First-principles data

SrBiO<sub>2</sub>Br [Cmcm]
functional: GGA-PBE
calculated band gap: 3.16 eV

InGaPAs(010) slab [Cm], 4.1 Å slab
functional: GGA-PBE
surface energy: 0.37 J/m²

AlGaAs<sub>2</sub>(010) slab [Cm], 17.9 Å slab
functional: DFT-LDA
electron affinity: 4.12 eV

NbWHfTiO<sub>8</sub> [Pm]
functional: DFT-LDA
volume: 11.2 Å³ per atom

SnGeO<sub>4</sub>(001) slab [P2<sub>1</sub>/c], 9.9 Å slab
functional: rigid-ion Morse (force field)
surface energy: 2.06 J/m²

TiSiC<sub>2</sub>(11-20) slab [P3m1], 8.0 Å slab
functional: GGA-PBE
ionization potential: 4.40 eV

rock salt PbTe, Br substitutional on Te, substituted fraction x = 1/16
functional: r²SCAN
calculated widest gap near the Fermi level: 0.736 eV
calculated gap between filled and empty levels: 0.000 eV
measured: undoped PbTe (Fm-3m): band gap 0.3 eV (approximate)

InTe [R3m], sheet, 2 layers
functional: PBE+D3(BJ)
electron affinity: 4.02 eV

YAP (YAlO<sub>3</sub>), (100) face, 10.7 Å slab
functional: GGA-PBEsol
surface energy: 1.60 J/m²

YNi<sub>5</sub> [P6/mmm]
functional: GGA-PBEsol
lattice constant a: 4.810 Å
lattice constant c: 3.901 Å
density: 8.123 g/cm³
mean distance to the nearest neighbour: 2.458 Å
mean distance from Ni to its 6 nearest neighbours: 2.396 Å
measured: a = 4.883, c = 3.967 Å (diffraction), density 7.76 g/cm³ (CaCu5 type, X-ray density from lattice constants)

Sn<sub>2</sub>Si<sub>2</sub>S<sub>2</sub>Te<sub>3</sub>Se<sub>3</sub>, isolated sheet
functional: r²SCAN
remark: doubtful
work function: 5.20 eV

FePtNi6 [Fm-3m]
functional: PET-OMat-S (machine-learned potential)
shear modulus (Hill average): 93.38 GPa
Young's modulus (Hill average): 239.8 GPa
highest zone-centre vibration of the computed cell: 286.1 cm⁻¹
energy of mixing from PtNi3 and FeNi3 in the Pm-3m structure: 13.19 meV/atom
Poisson's ratio (Hill average): 0.284
longitudinal speed of sound in a polycrystal: 5.358 km/s